First-principles data

Within HSEsol, Lu₁₂Zr₁₁PO₄₁N in Cm is found to have a calculated bandgap energy of 4.91 eV.

In₄SbP₃ in P-43m was studied in DFT-HSE06, where its calculated bandgap energy equals 0.67 eV.

corundum-type vanadium(III) oxide in R-3c was studied in DFT-HSE06, where its calculated bandgap energy equals 2.05 eV. Experimentally, V2O3 (phase not stated) has a band gap of 0.6 eV (approximate, insulating phase below about 150 K).

Within DFT-HSE06, Ba₂BeSiO₂N₂ in C2/m is found to have a calculated bandgap energy of 4.09 eV.

Na₇Be₈MnSiO₄(AsO₄)₇ in I-4 was studied in DFT-HSE06, where its calculated bandgap energy equals 5.32 eV.

Ba₁₁Ca₆MgB₁₂N₂₄ in Cm was studied in DFT-HSE06, where its calculated bandgap energy equals 3.33 eV.

Cs₂AgBr₃ in Pnma was studied in r²SCAN+rVV10, where its calculated bandgap energy equals 3.26 eV.

Within DFT-HSE06, Ba₃PO₂N₂H in C2/c is found to have a calculated bandgap energy of 3.66 eV.

Gd₃LuMgSi₃O₁₃ in P6₃ was studied in DFT-HSE06, where its calculated bandgap energy equals 6.11 eV.

Within DFT-r2SCAN, Ta₂B₂C in R-3m is found to have a calculated bandgap energy of 0.00 eV.

ScTe2 in P-3m1 was studied in DFT (LDA), where its calculated bandgap energy equals 0.00 eV.

BS in C2/m was studied in DFT-HSE06, where its calculated bandgap energy equals 3.30 eV. Experiment gives BS (rhombohedral layered r-BS, R-3m) a band gap of 3.1 eV (powder, 300 K, UV-visible absorption spectroscopy).

Within DFT-HSE06, Al2GeO5 in C2/c is found to have a calculated bandgap energy of 6.26 eV.

Within DFT-r2SCAN, Nb₁₄BeAl₆C₇ in P6₃/m is found to have a calculated bandgap energy of 0.00 eV.

Within DFT-r2SCAN, Pd₂Pt₂Be₃ in I4/mmm is found to have a calculated bandgap energy of 0.00 eV.

CoSbS (cobalt antimony sulfide) in P2₁3 was studied in DFT-HSE06, where its calculated bandgap energy equals 1.40 eV. Experiment gives CoSbS (Pbca) a band gap of 0.69 eV (polycrystal, Arrhenius slope of the intrinsic resistivity above 700 K).

Within HSE06 with spin-orbit coupling, anti-Ruddlesden-Popper Sr4Sb2O in I4/mmm is found to have a calculated bandgap energy of 1.35 eV.

Within DFT-r2SCAN, Ti₃Te₂O₁₂ in P312 is found to have a calculated bandgap energy of 2.62 eV.

Within an optimally tuned hybrid, parawollastonite (calcium metasilicate) in P2₁/c is found to have a calculated bandgap energy of 8.63 eV.

Within DFT-r2SCAN, VW in Fd-3m is found to have a calculated bandgap energy of 0.00 eV.

orthorhombic perovskite SZO in Pnma was studied in DFT-HSE06, where its calculated bandgap energy equals 5.31 eV.

Zn₂PCl in P-3m1 was studied in DFT-HSE06, where its calculated bandgap energy equals 0.20 eV.

NaAlGe₂P₄ in I-4 was studied in G0W0 with spin-orbit coupling, where its calculated bandgap energy equals 1.67 eV.

Within DFT-PBEsol, Mn₄ScN₅ in Immm is found to have a calculated bandgap energy of 0.00 eV.